ScInAlGaN4 (Imma), -0.8% biaxial strain in the (010) plane
functional: PBEsol
cell volume per atom: 10.2 Å3/atom

Li$_4$Cl$_3$Br (R$\bar{3}$m), pressurized to 2 GPa
functional: PBE
cell volume per atom: 17.1 Å3/atom

TaCo$_2$ (Fd$\bar{3}$m), under biaxial strain of -0.5% in the (111) plane
functional: PBEsol
cell volume per atom: 12.1 Å3/atom
observed: unstrained TaCo2 (Fd-3m): volume = 12.59 Å³/atom (diffraction)

ZnCdSSe (Pm), -2% uniaxial strain along [010]
functional: r2SCAN
cell volume per atom: 23.8 Å3/atom

Al3PAs2 (Imm2)
functional: MACE-MPA-0 (machine-learned potential)
cell volume per atom: 22.4 Å3/atom

Hg4ZnS5 (R3m), -2.4% biaxial strain in the (10-10) plane
functional: Stillinger-Weber (force field)
cell volume per atom: 23.4 Å3/atom

La$_2$Au$_4$GaSb (R$\bar{3}$m), under biaxial strain of +2.4% in the (10$\bar{1}$0) plane
functional: PBEsol
cell volume per atom: 22.4 Å3/atom

MgScYO$_4$ (Aem2), pressurized to 6 GPa
functional: RPBE
cell volume per atom: 12.0 Å3/atom

In3GaN3Sb (Pmm2)
functional: MACE-MPA-0 (machine-learned potential)
cell volume per atom: 18.1 Å3/atom

W$_3$Mo$_4$ (R3m), +1.5% uniaxial deformation along [0001]
functional: EAM (force field)
cell volume per atom: 15.9 Å3/atom

antiperovskite Sr$_3$SnO
functional: LDA
cell volume per atom: 25.5 Å3/atom

Zn$_5$STe$_4$ (R3m)
functional: PET-MAD-S 1.6 (machine-learned potential)
cell volume per atom: 26.7 Å3/atom

Sc$_3$InAl$_2$N$_6$ (P4mm), under biaxial strain of +0.8% in the (001) plane
functional: PET-MAD-S 1.6 (machine-learned potential)
cell volume per atom: 10.7 Å3/atom

Zn$_5$HgTe$_6$ (P3m1)
functional: LDA
cell volume per atom: 27.7 Å3/atom

Zn$_4$SSe$_2$Te (I$\bar{4}$), +0.75% uniaxial deformation along [100]
functional: Stillinger-Weber (force field)
cell volume per atom: 23.6 Å3/atom

KLiNb$_2$O$_6$ (R32)
functional: SevenNet-l3i5 (machine-learned potential)
cell volume per atom: 12.6 Å3/atom